DFT results

When Si0.5Ge0.5 (diamond-type random alloy, Fd-3m) is measured, the highest zone-centre phonon is 490 cm⁻¹ (film, 300 K, Raman scattering). 2H-SiGe ((0001) plane strained biaxially by +1.2%) was studied in GFN1-xTB (tight binding) (remark: without LO-TO splitting), where its highest phonon wavenumber at q = 0 (without LO–TO splitting) equals 324 cm^-1.
Al1 Cu6 Ge1 (space group Pmm2) was studied in SevenNet-l3i5 (machine-learned potential), where its E_f equals -0.1 eV/atom.
stannite copper zinc tin sulfide was studied in MACE-MPA-0 (machine-learned potential), where its E − E(Pmn21) equals -5.78 meV per atom.
Within DFT-PBEsol, Cu1 F1 I2 V1 (space group C2/m) is found to have a magnetization M of 0.0 μ_B/atom.